Simulation summary

Calculations on a two-dimensional structure of MoWTe4 (Pmma) (N = 3 layers) with vdW-DF yield a theoretical minimum direct band gap of 0.848 eV. Calculations on ReK2I4Cl2 (I4/mmm) with RPBE yield a highest spin moment of any atom of 2.271 μ_B. With PBE, we obtain for a sheet of IrRhAs2I2 a density of states N(E) averaged over approximately E_F ± 0.4 eV of 0.595 states/eV per atom. With LDA (VWN), we obtain for a substitutional N impurity at the C site (N_C) (site 2 of 5) in Sn6C5Ge (P3m1) (x_N = 20%) (remark: doubtful: the average over energy may be far from the value at the Fermi level itself, and can even change the other way) a density of states N(E) averaged over approximately E_F ± 0.4 eV of 0.288 states/eV per atom. Calculations on bcc In with PET-MAD-S 1.6 (machine-learned potential) yield a V/N of 26.4 Å³/atom. In the lab, In (I4/mmm) shows a volume of 26.02 Å³/atom (diffraction). With LDA, we obtain for a substitutional As impurity at the Sb site (As_Sb) (next to 6 Te) in GeSb2STe3 (R3m) (1-in-8 replacement) (remark: doubtful: it includes the strain energy of another functional's geometry) a ΔE_sub of 0.24 eV. With PBE+D3(BJ), we obtain for a substitutional Sb impurity at the Te site (Sb_Te) in Sn2S2SeTe (P3m1) (1-in-4 replacement) a density of states N(E) averaged over approximately E_F ± 0.4 eV of 0.256 states/eV per atom. With LDA, we obtain for the (010) surface of Ga2AlPAs2 (Imm2) (12.0 Å film) an E_vac − E_CBM of 4.26 eV. Calculations on lonsdaleite (C) (P63/mmc) with HSE06@PBE yield a theoretical VBM–CBM gap of 4.35 eV. In the lab, C (phase not stated) shows a band gap of 5.5 eV (293 K, insulating carbon). With r2SCAN, we obtain for Nb3W2C2N3 (P3m1) a density of states N(E) averaged over approximately E_F ± 0.4 eV of 0.138 states/eV per atom. With r2SCAN, we obtain for a substitutional Br impurity at the Se site (Br_Se) in Mn2SSe (C2/m) (+3.6% (11-20) biaxial strain ({110} of the parent cubic lattice), 1 out of 9 replaced) (remark: not the ground state) a density of states N(E) averaged over approximately E_F ± 0.4 eV of 0.273 states/eV per atom, a spin polarisation near the Fermi level of -6.88 %, a total magnetization of the cell of 87.08 μ_B and a highest spin moment of any atom of 4.296 μ_B. With rev-vdW-DF2, we obtain for a two-dimensional structure of Sn2SSe (Amm2) (N = 2 layers) (remark: doubtful) an IP of 4.34 eV.